Simulation summary

With r2SCAN, we obtain for HfPbO4 in Pmmm a calculated energy gap of 0.81 eV.
With BLYP, we obtain for CrSnO2 in P6_3/mmc a net spin moment of 0.74 Bohr magnetons per atom.
With HSE06, we obtain for BN in P-6m2 a calculated minimum direct band gap of 5.828 eV. In experiments on BN (hexagonal (h-BN), P63/mmc), the smallest direct gap is 6.45 eV (film, doped, 300 K, photocurrent excitation spectroscopy).
With BLYP, we obtain for Ir2ZnAl in P4/mmm (remark: without LO-TO splitting) a highest Γ-point phonon frequency of 328 1/cm.
With r2SCAN, we obtain for Ti6LiZn2Sn3 in C2/m a bulk modulus K of 107 GPa.
Calculations on NbPdGe in I4mm with PBEsol yield a mean ρ0 × λ over crystal directions of 11.43 10⁻¹⁶ Ω m², a bulk resistivity × MFP, basal plane of 8.993 10⁻¹⁶ Ω m², a ρλ product along [001] of 25.01 10⁻¹⁶ Ω m², a Poisson's ratio (Hill) of 0.387, a longitudinal wave speed cL in a polycrystal of 5.012 km/s and an aggregate shear-wave velocity VS of 2.155 km/s.
Calculations on K3P in P6_3/mmc with PBEsol yield a GH of 6.96 GPa, an isotropic Young's modulus in the Voigt–Reuss–Hill (VRH) scheme of 18.17 GPa, a C11 of 26.39 GPa, a C12 of 14.97 GPa and a C13 of 5.32 GPa.
Calculations on Ag3AlGa2O6 in C2/m (uniaxial strain ∥ [001]: +1%) with r2SCAN yield a longest center-to-vertex distance in the O coordination polyhedron of 2.112 angstrom and a ⟨ε⊥⟩ of -0.389 %.